DFT results

DFT-PBEsol predicts that In₂Pd (Fm-3m, #225) has a formation energy from the elements of -0.41 eV per atom. DFT-HSE06 gives Cs2SiS3 (C2/m) a computed E_g of 4.05 eV. DFT-r2SCAN gives BAl4As4Sb (I-4m2) (+4.5% shear strain between [100] and [001]) (remark: without LO-TO splitting) a highest optical phonon frequency at Γ of 565 1/cm. DFT-PBEsol gives AlAu₂Zn (P4/mmm, #123) (on the lattice of MgAu2Al) an electronic DOS in a window of about ±0.2 eV centered on the Fermi energy of 0.269 states/eV per atom, a mean Fermi velocity ⟨v_F⟩ of 11.83 10⁵ m/s, a directionally averaged bare plasma frequency of 8.182 eV, a basal-plane Drude plasma energy ħω_p of 8.110 eV, an unscreened plasma frequency along c of 8.326 eV and a directionally averaged resistivity–mean free path product of 9.706 10⁻¹⁶ Ω m². rev-vdW-DF2 predicts that PtLa₂Te (R-3m, #166) has a compression modulus of 63 GPa. HSE12 gives AgAuZr₂ (I4/mmm, #139) a volume per atom of 19.6 Å³ per atom. DFT-r2SCAN gives TaVCN (P-3m1) (remark: doubtful) a 300 K lattice-scattering resistivity in the basal plane of 65.86 uOhm cm, a phonon contribution to the c-axis resistivity at 300 K of 139.7 uOhm cm, an electron-phonon coupling constant λ of 0.904 and an electron MFP at 300 K of 1.500 nm. DFT-PBEsol gives Sn₂ZrHf₃ (P-4m2, #115) (-1.5% biaxial strain in the (001) plane, other dimensions held) an electronic DOS in a window of about ±0.2 eV centered on the Fermi energy of 0.636 states/eV per atom, a strain energy per atom of 7.299 meV atom⁻¹ and a mean in-plane stress σ_∥ (positive = tensile) of -3.641 GPa. SevenNet-0+D3(BJ) (machine-learned potential) gives AlCa₃O₄F (I4/mcm, #140) an isotropic shear modulus μ (Hill approximation) of 63.91 GPa, a polycrystalline Young's modulus (Hill) of 159.4 GPa, a c11 of 171.9 GPa, a c12 of 64.45 GPa, a c13 of 63.83 GPa and a c33 of 224.2 GPa. HISS gives CrB-type strontium monosilicide (remark: without LO-TO splitting) a highest optical phonon frequency at Γ of 365 1/cm. PBEsol+SOC predicts that Ta3RhPt2 (P4/mmm) has an electronic DOS in a window of about ±0.2 eV centered on the Fermi energy of 0.643 states/eV per atom. PET-OMAD-S (machine-learned potential) gives Ga₂AgZr (P4/mmm, #123) a minimum optical phonon frequency ω_min at the Γ point (imaginary modes negative) of 87.08 1/cm. When unstrained MgSiP2 (I-42d) is measured, the electronic permittivity is 7.423 (single crystal, in the basal plane, ellipsometry). DFT-r2SCAN predicts that chalcopyrite MgSiP2 (I-42d) (+2% uniaxial strain along [110]) has a minimum optical phonon frequency ω_min at the Γ point (imaginary modes negative) of 133.9 1/cm, a direction-averaged optical dielectric constant of 7.755 and a static refractive index n(0) averaged over directions of 2.785. DFT-HSE06 predicts that KIF₂ (P6₃/mmc, #194) has a volume per atom of 26.7 Å³ per atom. SevenNet-0 (machine-learned potential) predicts that InLa₃Ag₂ (P4/mmm, #123) has a volume per atom of 29.3 Å³ per atom. PBEsol+DMFT predicts that HfMnF₆ (R-3, #148) has a max. long-lived d moment (PM state) of 4.914 Bohr magnetons and a max. d-shell μ_inst of 4.923 Bohr magnetons. OFR2 gives Ta4Mo (R-3m) (+2.25% uniaxial strain along [11-20], other dimensions held) a computed E_g of 0.00 eV. DFT-HSE06 gives RuInCsH₆ (P312, #149) a minimum optical phonon frequency ω_min at the Γ point (imaginary modes negative) of 39.26 1/cm. DFT (LDA) predicts that Ag₂Au₃ (I4/mmm, #139) has a computed E_g of 0.00 eV. In experiments on Mg2As2O7 (C2/m) at ambient pressure, the volume is 11.77 Å³/atom (diffraction). mBEEF gives magnesium diarsenate (C2/m, #12) (at 15 GPa) a volume per atom of 10.7 Å³ per atom. DFT-PBEsol predicts that AgZn₅Si (P4/mmm, #123) has an electronic DOS in a window of about ±0.2 eV centered on the Fermi energy of 0.235 states/eV per atom. DD-r²SCANH gives calcium monotelluride (P6₃/mmc, #194) a computed minimum direct band gap of 3.275 eV. DFT-PBEsol predicts that NaCsH₄N₂ (Pm, #6) (remark: without LO-TO splitting) has a highest optical phonon frequency at Γ of 3391 1/cm. PET-OMat-S (machine-learned potential) predicts that HfTa3C4 (Pm-3m) has a minimum optical phonon frequency ω_min at the Γ point (imaginary modes negative) of 146.9 1/cm.